DFT results

Ta2CN (P-6m2), -1.2% uniaxial deformation along [0001] by SevenNet-0 (machine-learned potential) -> cell volume per atom 11 A^3/atom
Pb2TiSnO6 (P4mm), -2.4% uniaxial deformation along [001] by LDA -> cell volume per atom 13 A^3/atom
low cristobalite (silicon dioxide) by WC -> cell volume per atom 13 A^3/atom [expt.: volume = 14.36 Å³/atom (301 K, diffraction)]
antiperovskite Sc3InN (Pm-3m), ε_biax = -1% in the (001) plane by PBE -> cell volume per atom 18 A^3/atom [expt.: unstrained Sc3InN (Pm-3m): volume = 17.60 Å³/atom (diffraction)]
YSc2In2N5 (Immm), ε_biax = +2% in the (100) plane by PBEsol -> cell volume per atom 13 A^3/atom
PbGe (F-43m) by PET-MAD-S 1.6 (machine-learned potential) -> cell volume per atom 32 A^3/atom
Pt2NiGe2 (Amm2), under an applied pressure of 7.5 GPa by r2SCAN -> cell volume per atom 15 A^3/atom
Mg2LiIr3In2 (P-4m2) by MACE-MPA-0 (machine-learned potential) -> cell volume per atom 16 A^3/atom
L21 Ru2FeSi by PBEsol -> cell volume per atom 12 A^3/atom
AlSb (F-43m), +0.8% biaxial strain in the (001) plane by PBEsol -> cell volume per atom 29 A^3/atom [expt.: unstrained AlSb (F-43m): volume = 28.86 Å³/atom (diffraction)]
Bi (I41/amd) by PBEsol -> cell volume per atom 32 A^3/atom [expt.: Bi (R-3m): volume = 34.99 Å³/atom (4 K, diffraction)]
BiInSb2Te6 (Cm) by PBE+D3(BJ) -> cell volume per atom 32 A^3/atom